Computed values

CuPt-ordered GaInSb₂ | LDA | calculated VBM–CBM gap 0.00 eV; vs experiment: Ga0.5In0.5Sb (alloy, F-43m): band gap = 0.34 eV
Sn₄S₄Se₃Te (Pm, No. 6), on the lattice of W4S4Se3Te | r2SCAN+rVV10 | calculated VBM–CBM gap 0.00 eV
1T-HfSe₂ (P-3m1, No. 164), +0.75% biaxial strain in the (0001) plane | WC | calculated VBM–CBM gap 0.20 eV; vs experiment: unstrained HfSe2 (P-3m1): band gap = 1.24 eV (300 K, transmittance and thermoreflectance)
Ge3Si (P-4m2), +4.5% shear strain between [100] and [001] | vdW-DF | calculated VBM–CBM gap 0.00 eV
Ni₄CoSi₁₀ (I4/m, No. 87), +4.5% shear strain between [001] and [100] | rSCAN | calculated VBM–CBM gap 0.00 eV
Fe₂BiAlO₆ (R3, No. 146) | HSE06 | calculated VBM–CBM gap 2.71 eV
W₂Se₃Te (P3m1, No. 156) | r2SCAN+rVV10 | calculated VBM–CBM gap 0.95 eV
Sn₃Ge₄Si₃ (Cm, No. 8) | vdW-DF-C09 | calculated VBM–CBM gap 0.00 eV
MgCdS2 (P3m1), -1% uniaxial strain along [1-100] | PBE+D2 | calculated VBM–CBM gap 1.89 eV
CrSi₂ (I4/mmm, No. 139) | AM05 | calculated VBM–CBM gap 0.00 eV; vs experiment: CrSi2 (P6222): band gap = 0.3 eV (approximate)
Al₂LuLaO₆ (P-3m1, No. 164), +0.75% biaxial strain in the (11-20) plane | r2SCAN | calculated VBM–CBM gap 3.93 eV
CuPt-ordered Ga₂PAs (R3m, No. 160), +2% biaxial strain in the (0001) plane, other dimensions held | PBE0@PBE | calculated VBM–CBM gap 2.08 eV; vs experiment: unstrained GaP0.5As0.5 (alloy, F-43m): band gap = 2.05 eV
TlSbPBr (R3m, No. 160), +1.6% biaxial strain in the (0001) plane, other dimensions held | PBE | calculated VBM–CBM gap 0.00 eV
Zn₄GeSiO₈ (I-4, No. 82), +1.5% uniaxial strain along [001] | HSE06@PBE | calculated VBM–CBM gap 4.26 eV
PbSiF₆ (R-3, No. 148), -0.5% biaxial strain in the (10-10) plane | HSE06@PBE | calculated VBM–CBM gap 7.24 eV
In₄Sb₃As (P-43m, No. 215) | LDA | calculated VBM–CBM gap 0.00 eV